Cs3SO4H in P-43m, +1% uniaxial strain along [111]
functional: TASK
theoretical band gap: 5.28 eV

PdGeS in Pca2_1, #29
functional: PET-MAD-S 1.6 (machine-learned potential)
volume: 17.3 Å³ per atom

Pb7SSe4Te2 in R-3m, +0.8% uniaxial strain along [11-20]
functional: r2SCAN
volume: 30.6 Å³ per atom

Pt2In3 in P-3m1, #164, ε = -4.5% along [0001], all other strain components zero
functional: vdW-DF-cx
theoretical band gap: 0.00 eV

CdZnGe2As4 in I-4, #82, +0.8% [001] uniaxial strain
functional: PBEsol
volume: 23.8 Å³ per atom

CaSnO3 in R-3, #148, (0001) in-plane biaxial strain of -1.5%
functional: PBEsol
volume: 13.2 Å³ per atom
measured: unstrained CaSnO3 (R-3): volume = 13.29 Å³/atom (diffraction)

BaC2 in C2/m, #12
functional: HSE06
electron effective mass: 0.55 electron masses

Co2NiCu3Sn2 in Pm
functional: SevenNet-0 (machine-learned potential)
shear modulus (Hill average): 29.20 GPa
Young's modulus (Hill average): 81.46 GPa
Poisson's ratio (Hill average): 0.395
longitudinal speed of sound in a polycrystal: 4.257 km/s
transverse speed of sound in a polycrystal: 1.773 km/s
elastic Debye temperature: 250.7 K

LiNbO3-type ZnGeO3
functional: r2SCAN
onset of strong absorption (10 per μm): 4.182 eV
reflectance at 589 nm: 12.43 %
refractive index at 589 nm: 2.089
extinction coefficient at 589 nm: 0.000
refractive index at 193 nm: 2.272
extinction coefficient at 193 nm: 0.513

LaZn5 in F-43m, #216
functional: r2SCAN
density of states within about 0.2 eV of the Fermi level: 0.398 states/eV per atom

rhombohedral KNbO3 in R3m, -4.5% biaxial strain in the (11-20) plane
functional: WC
theoretical band gap: 1.80 eV

Al3GaO4 in C2, #5, +2% biaxial strain parallel to (001), zero out-of-plane strain
functional: HSE12
theoretical smallest direct gap: 4.082 eV
median energy of the optical transitions: 8.451 eV